Computed values

FeBaSeO6 [P312] by M08-SO → largest spin moment on one atom 2.306 μB
MnGe4S5 [I4], alternating spin-up and spin-down (001) planes by GGA-PBEsol → volume 18.6 Å³/atom
SiC (silicon carbide) [P-4m2], under biaxial strain of -1% in the (001) plane by PET-OMat-S (machine-learned potential) → volume 10.6 Å³/atom; vs measured: unstrained SiC (R3m): volume = 10.33 Å³/atom (diffraction)
C2H6Br5SeTa [Cmc21] by rVV10 → calculated smallest direct gap 1.842 eV
Ru2RhNi2Ga5 [R-3m], +1% uniaxial strain along [0001] by DFT-LDA → calculated band gap 0.00 eV
Li2MgCl4 [Cmmm] by PET-OMat-S (machine-learned potential) → volume 20.0 Å³/atom
CdCuMn2 [F-43m] by PET-OMat-S (machine-learned potential) (remark: without LO-TO splitting) → highest zone-center phonon frequency 202 cm-1
NbZrW2C4 [P2/m] by PET-OMAD-S (machine-learned potential) → formation energy -0.36 eV/atom
YLiCs2I6 [Fm-3m] by MS-PBEl (remark: doubtful) → mean electron effective mass 1.26 m_e
NbVCN [C2/m], under 9 GPa pressure by GGA-PBEsol → density of states within about 0.2 eV of the Fermi level 0.389 states/eV per atom
AgLiIn2Te4 [Fmm2] by PET-OMat-S+D3(BJ) (machine-learned potential) → energy relative to the I-4 order 4.744 meV/atom
CeLi2In [P4/mmm], +3% shear strain between [001] and [100] by MS0 → density of states within about 0.2 eV of the Fermi level 1.130 states/eV per atom, mean Fermi velocity 2.596 10⁵ m/s, energy relative to the unstrained cell 2.117 meV/atom